DFT results

Measurements on GeSe (Pnma) find a formation enthalpy of -50.3 kJ/mol (298.15 K). According to r²SCAN+D4, alpha-germanium(II) selenide has a formation energy from the elements of -0.22 eV per atom. Experiment gives SrBi2Nb2O9 (Cmc21) a band gap of 3.43 eV (orthorhombic). At the r²SCAN0 level, Aurivillius-phase strontium bismuth niobium oxide in Cmc21 shows a computed bandgap energy of 4.71 eV. Measurements on MnSO4 (Cmcm) find a volume of 12.09 Å³/atom (diffraction). At the MS2 level, manganese sulphate in Cmcm shows a volume per atom of 12.1 Å³/atom. Experiment gives AgGaS2 (I-42d) a = 5.755, c = 10.28 Å (chalcopyrite, 298 K). At the vdW-DF3-opt2 level, chalcopyrite AGS in I-42d shows a lattice parameter a of 5.741 Å and a c of 10.463 Å. Experimentally, GaV4S8 (F-43m) has a band gap of 0.26 eV (cubic lacunar spinel, single crystal, 300 K, infrared reflectivity). At the PBE level, GaV4S8 in F-43m shows a computed bandgap energy of 0.00 eV. At the r²SCAN+D4 level, cubic titanium(IV) bromide shows a computed bandgap energy of 3.01 eV. According to revPBE, KEuGeS4 in P21 (remark: without LO-TO splitting) has a maximum zone-center phonon frequency (no LO-TO splitting) of 380 1/cm. Experiment gives Mg3Al2Si3O12 (Ia-3d) a = 11.459 Å (diffraction). According to rev-vdW-DF2, pyrope garnet Mg3Al2Si3O12 has a lattice parameter a of 11.512 Å. Measurements on Nd2Te3 (Pnma) find a = 12.186, b = 4.387, c = 11.869 Å (153 K, diffraction, on the paper's own axes). According to rVV10, dineodymium tritelluride in Pnma has a lattice parameter a of 12.472 Å, a lattice parameter b of 4.468 Å and a c of 12.144 Å. When Hf2SnC (P63/mmc) is measured, a = 3.32, c = 14.38 Å (MAX phase). At the PBE level, hafnium tin carbide MAX phase shows a lattice parameter a of 3.337 Å and a c of 14.553 Å. At the HSE06 level, NiSO4·H2O in C2/c shows a computed bandgap energy of 5.60 eV. Measurements on CoTiO3 (R-3) find a volume of 10.27 Å³/atom (diffraction). At the HSE06 level, CoTiO3 in R-3 shows a volume per atom of 10.3 Å³/atom. According to BLYP, rock-salt yttrium monoantimonide in Fm-3m has a stiffness matrix element C33 of 125 GPa, a stiffness matrix element C44 of 26.2 GPa and a stiffness matrix element C66 of 26.2 GPa. In the lab, CdMoTeO6 (P-421m) shows a band gap of 3.59 eV (tetragonal). According to LC-ωPBE, cadmium telluromolybdate in P-421m (r2SCAN+rVV10 optimized structure) has a computed Eg^dir of 9.58 eV. When CaF2 (Fm-3m) is measured, the C44 is 33.8 GPa (298 K, ultrasonic pulse superposition) and the C66 is 33.8 GPa (fluorite, single crystal). At the vdW-DF-cx level, calcium difluoride in Fm-3m shows a stiffness matrix element C33 of 162 GPa, a stiffness matrix element C44 of 32.1 GPa and a stiffness matrix element C66 of 32.1 GPa. In experiments on GaN (F-43m), the highest zone-centre phonon is 552 cm⁻¹. According to revTPSS, beta-gallium mononitride (remark: without LO-TO splitting) has a maximum zone-center phonon frequency (no LO-TO splitting) of 530 1/cm. In the lab, LaB6 (Pm-3m) shows a formation enthalpy of -400 kJ/mol (cubic hexaboride). According to r2SCAN, lanthanum hexaboride in Pm-3m has a formation energy from the elements of -0.63 eV per atom. As measured, ZnMoO4 (P-1) has a formation enthalpy of -1139.7 kJ/mol. According to PBE+U, α-zinc molybdenum oxide has a formation energy from the elements of -1.91 eV per atom. At the vdW-DF2 level, ReB4 in P63/mmc shows an isotropic modulus of rigidity of 191 GPa, an effective isotropic Young modulus Y of 466 GPa, a Poisson's ratio of a randomly oriented polycrystal of 0.220, a stiffness matrix element C11 of 520 GPa, a stiffness matrix element C12 of 98.3 GPa and a stiffness matrix element C13 of 109 GPa. Experiment gives Te (P3121) a volume of 34.00 Å³/atom (diffraction). At the optB88-vdW level, trigonal tellurium shows a volume per atom of 34.6 Å³/atom. When TiAg (P4/nmm) is measured, the formation enthalpy is -3.199 kJ/mol (powder, direct synthesis calorimetry). At the PBE level, B11 TiAg shows a formation energy from the elements of -0.07 eV per atom. According to vdW-DF2, vanadyl molybdate in P4/n (remark: in its own antiferromagnetic order) has a net spin moment of 0.00 μB per atom. When CsI (Pm-3m) is measured, the zone-centre TO phonon is 64.2 cm⁻¹ (CsCl type, infrared absorption). At the rVV10 level, B2 caesium iodide shows a TO(Γ) frequency of 65.3 1/cm. According to HSE06, Na2Ta4O11 in R-3c has a formation energy from the elements of -2.84 eV per atom.